PBEsol predicts that TiTaCo4Ag2 intermetallic [P-4m2] has a ΔH_f of 0.04 eV per atom. r²SCAN+SOC gives Ba4AgAu2Bi intermetallic [R3m] (ordered R3m structure with 75% unlike-atom pairs) an electronic density of states near the Fermi level (within about 0.4 eV) of 0.563 states/eV per atom. r²SCAN+D3(BJ) gives In2Se3S2 [Cm] (remark: doubtful) a m_h* (harmonic average over directions) of 0.685 mₑ. N12-SX predicts that Sr2SiPtO6 [I4/m] (in the Sr2TiPtO6 lattice) has a calculated electronic band gap of 1.71 eV. WC gives K3AsP2 [C2/c] a m_e* of 2.06 mₑ. HSE06 predicts that Sr2BiSbO4BrCl [Pm] (at 4 GPa) has a V/N of 20.5 Å³ per atom. r²SCAN+SOC gives A15 Cr3Ge an electronic density of states near the Fermi level (within about 0.2 eV) of 0.717 states/eV per atom. r²SCAN gives B19 TiPd [Pmma] (+1% strain applied along the [001] axis) an a-axis lattice constant of 4.540 Å, a cell parameter along the b axis of 2.774 Å, a c of 4.924 Å, a D_calc of 8.264 g/cm3, a mean nearest-neighbour distance of 2.714 Å and a shortest Ti–neighbor distance in the first coordination shell of 2.714 Å. In experiments on TiPd (Pmma), a = 4.56 Å (powder, X-ray diffraction, on the paper's own axes). rVV10 gives C7H6N2 [P21] (at 1 GPa) (remark: doubtful) a m_h* (harmonic average over directions) of 5.152 mₑ. PET-MAD-S 1.6 (machine-learned potential) gives Cd3Zn3Se5Te [P3m1] a ΔH_f of -0.75 eV per atom. r²SCAN+rVV10 predicts that the molybdenum platinum telluride MoPtTe4 [P-6m2] has a V/N of 26.0 Å³ per atom. PET-OMat-S (machine-learned potential) gives the hafnium platinum silicide Hf2Pt3Si4 [P-3m1] (remark: without LO-TO splitting) a highest optical phonon frequency at Γ of 319 cm-1. PET-OMAD-S (machine-learned potential) gives NbMo intermetallic [Pm-3m] a ΔH_f of -0.11 eV per atom. r²SCAN gives the rubidium lanthanum bismuth telluride Rb2LaBiTe4 [P2/m] (at p = 1 GPa) a calculated electronic band gap of 1.81 eV. PET-OMat-S+D3(BJ) (machine-learned potential) gives Sn4TiS4Se6 [P3m1] a lowest ω_opt(Γ) (< 0 if imaginary) of 13.18 cm-1. evGW@r²SCAN predicts that B-Ta2O5 [C2/c] (+1% biaxial strain in the (100) plane) has a calculated smallest direct gap of 5.551 eV. Experimentally, unstrained Ta2O5 (Amm2) has a band gap of 4.0 eV (powder, diffuse reflectance).